r2SCAN+rVV10 predicts that C12H7Cl2NO6 (#7) has a theoretical energy band gap of 1.47 eV. HSE06 hybrid DFT gives orthorhombic praseodymium scandate (remark: 4f levels left out) a theoretical energy band gap of 6.09 eV. Experiment gives it a band gap of 4.74 eV. HSE06 hybrid DFT gives CdThTeO6 (#163) a theoretical energy band gap of 4.60 eV. HSE06 hybrid DFT predicts that GaPuF6 (#166) has a theoretical energy band gap of 3.74 eV. HSE06 hybrid DFT gives KLiRhF5 (#15) a theoretical energy band gap of 3.54 eV. HSE06 hybrid DFT predicts that Li11GeAs5 (#8) has a theoretical energy band gap of 0.19 eV. HSE06 hybrid DFT predicts that Ba2Mg2Bi3 (#12) has a theoretical energy band gap of 0.45 eV. HSE06 hybrid DFT predicts that KAl2Br8 (P-1) has a theoretical energy band gap of 1.62 eV. HSE06 hybrid DFT gives PdTeSe4 (#12) a theoretical energy band gap of 0.00 eV. HSE06 hybrid DFT predicts that SrMnS2 (#14) has a theoretical energy band gap of 3.23 eV. HSE06 hybrid DFT predicts that Ca2MgAsP (#36) has a theoretical energy band gap of 1.96 eV. HSE06 hybrid DFT predicts that SrN2I2 (#12) has a theoretical energy band gap of 5.18 eV. HSE06 hybrid DFT predicts that Pu2Ti2O7 (#12) has a theoretical energy band gap of 3.04 eV. r2SCAN meta-GGA predicts that LiScPu2O8 (#65) has a theoretical energy band gap of 0.62 eV. HSE06 hybrid DFT gives EuPd(IO3)4 (#1) a theoretical energy band gap of 0.50 eV. HSE06 hybrid DFT predicts that YbPtH4 (#63) has a theoretical energy band gap of 0.00 eV. HSE06 hybrid DFT predicts that K4Ac3PaS8 (R-3m) has a theoretical energy band gap of 0.00 eV. GW (G0W0 from r2SCAN) gives Sb2Se3 (P21/m) a theoretical energy band gap of 0.61 eV. Experiment gives Sb2Se3 (phase not stated) a band gap of 1.2 eV (direct, approximate value). HSE06 hybrid DFT gives Ba2Cu2Te4O11Br2 (#2) a theoretical energy band gap of 2.99 eV. HSE06 hybrid DFT predicts that Cs6K3AlSb4 (#194) has a theoretical energy band gap of 1.42 eV. HSE06 hybrid DFT predicts that LaMnInSe3 (#62) has a theoretical energy band gap of 1.84 eV. HSE06 hybrid DFT predicts that Ca3Al2As4 (#15) has a theoretical energy band gap of 1.73 eV. HSE06 hybrid DFT gives Sc2PtSi2 (#71) a theoretical energy band gap of 0.00 eV. r2SCAN+rVV10 gives zinc phosphorus trisulfide (Zn2P2S6) (#148) a theoretical energy band gap of 2.54 eV. Experiment gives Zn2P2S6 (C2/m) a band gap of 3.5 eV. r2SCAN meta-GGA predicts that Ti2NbIr (#40) has a theoretical energy band gap of 0.00 eV. r2SCAN+rVV10 predicts that BaCdBiF (#129) has a theoretical energy band gap of 0.47 eV. HSE06 hybrid DFT gives K2NiRh2Se6 (#12) a theoretical energy band gap of 1.04 eV. r2SCAN+rVV10 gives Ta3TeI7 (#186) a theoretical energy band gap of 0.71 eV. HSE06 hybrid DFT predicts that ScCuSi (#194) has a theoretical energy band gap of 0.00 eV. HSE06 hybrid DFT gives K3Fe2Se4 (#62) a theoretical energy band gap of 2.42 eV. r2SCAN meta-GGA gives Ti3Rh6Al (P21/m) a theoretical energy band gap of 0.00 eV. r2SCAN meta-GGA predicts that Mg2FePt9 (#123) has a theoretical energy band gap of 0.00 eV.